Compound & Space group & Case & Method & Remark & Result & expt. \\
\hline
AgInSe2 & R-3m & - & PET-OMAD-S (machine-learned potential) & - & average volume per atom 21.7 Å³ per atom & AgInSe2 (I-42d): volume = 27.00 Å³/atom (diffraction) \\
zinc-blende ZnS & - & at 6 GPa & DFT (PBEsol) & - & average volume per atom 18.0 Å³ per atom & ZnS (F-43m) at ambient pressure: volume = 19.84 Å³/atom (diffraction) \\
BAlP2 & P-4m2 & - & DFT (PBEsol) & - & average volume per atom 15.6 Å³ per atom & - \\
cubic barium fluoride & - & at 8 GPa & DFT (PBEsol) & without LO-TO splitting & highest-frequency Γ mode without LO–TO splitting 288 cm-1 & BaF2 (fluorite, Fm-3m) at ambient pressure: highest zone-centre phonon = 240.9 cm⁻¹ (single crystal, 300 K, Raman spectroscopy) \\
tetragonal ordered In$_{0.5}$Ga$_{0.5}$N & P$\bar{4}$m2, tetragonal & -1.2% uniaxial strain along [001] & PW91 & - & calculated direct band gap 0.229 eV & In0.5Ga0.5N (alloy, wurtzite, P63mc): band gap = 1.75 eV (film, 295 K, optical absorption) \\
trigonal Pb$_2$CdSTe$_2$ & P$\bar{3}$m1, trigonal & - & DFT (PBEsol) & - & lowest optical phonon frequency at Γ (imaginary shown as negative) 48.49 cm-1; κ$_l$,avg (300 K) 1.004 W m-1 K-1; lattice thermal conductivity perpendicular to the c axis at 300 K 0.998 W m-1 K-1; lattice thermal conductivity in the c direction at 300 K 1.016 W m-1 K-1; κ$_l$,avg (300 K, no isotope scattering) 1.005 W m-1 K-1 & - \\
InBNP & P3m1 & - & DFT (PBEsol) & - & bulk modulus B$_0$ 136 GPa & - \\
NbTi3N4 & P4/mmm & - & DFT (PBE) & - & density of states within about 0.2 eV of the Fermi energy 0.410 states/eV per atom & - \\
trigonal VNbCN & P3m1, trigonal & - & PET-MAD-S 1.6 (machine-learned potential) & - & bulk modulus B$_0$ 267 GPa & - \\
B1 lead(II) sulfide & - & - & DFT (PBE) & - & bulk modulus B$_0$ 53 GPa & bulk modulus = 52.9 GPa \\
inverse perovskite Lu$_3$InN & - & - & DFT-LDA & - & average volume per atom 19.1 Å³ per atom & volume = 20.39 Å³/atom (diffraction) \\
LiAgIn2Te4 & I-4 & - & DFT-LDA & - & bulk modulus B$_0$ 38 GPa & - \\
γ-MoC & P-6m2 & - & r2SCAN meta-GGA & - & average volume per atom 10.3 Å³ per atom & - \\
rock-salt HfC & Fm-3m & at 16 GPa & DFT (PBEsol) & - & a 4.519 Å; mass density 13.71 g/cm^3; mean distance to the closest neighbouring atom 2.260 Å; minimum first-shell distance around C 2.260 Å; longest C–neighbour distance in the first coordination sphere 2.260 Å; volume strain ε$_V$ -5.598 % & HfC (Fm-3m) at ambient pressure: a = 4.638 Å; HfC (face-centred cubic, Fm-3m) at ambient pressure: density = 12.7 g/cm³ (theoretical density) \\
cubic lanthanum dihydride & - & - & DFT (PBEsol) & - & average volume per atom 14.6 Å³ per atom & volume = 15.00 Å³/atom (diffraction) \\
tetragonal TiTa$_2$NbN$_4$ & I$\bar{4}$m2, tetragonal & on the lattice of TiTa2NbC4 & r2SCAN meta-GGA & - & calculated energy gap 0.00 eV & - \\